At the DFT-PBEsol level, trigonal Se (P3121) (remark: doubtful: it relaxed to a cell whose proportions differ from the given one's by over 8%) shows a volume of 24 Å³/atom. Experimentally, it has a volume of 26.10 Å³/atom (diffraction).